{"formula": "AlN", "sg": "P42/mnm, tetragonal", "xc": "MACE-MPA-0 (machine-learned potential)", "cell volume per atom [Å3/atom]": 11.1, "expt.": "AlN (P63mc): volume 10.43 Å³/atom (diffraction)"}
{"formula": "MoO2", "sg": "Fm-3m, cubic", "xc": "SOGGA", "cell volume per atom [Å3/atom]": 9.7, "expt.": "MoO2 (P21/c): volume 10.96 Å³/atom (diffraction)"}
{"formula": "ScIrCoAl", "sg": "F-43m, cubic", "xc": "r2SCAN", "electronic density of states near the Fermi level (within about 0.2 eV) [states/eV per atom]": 0.142, "mean Fermi speed [10⁵ m/s]": 3.326}
{"formula": "Pt5Ga", "sg": "P-1, triclinic", "xc": "PBEsol", "cell volume per atom [Å3/atom]": 14.9}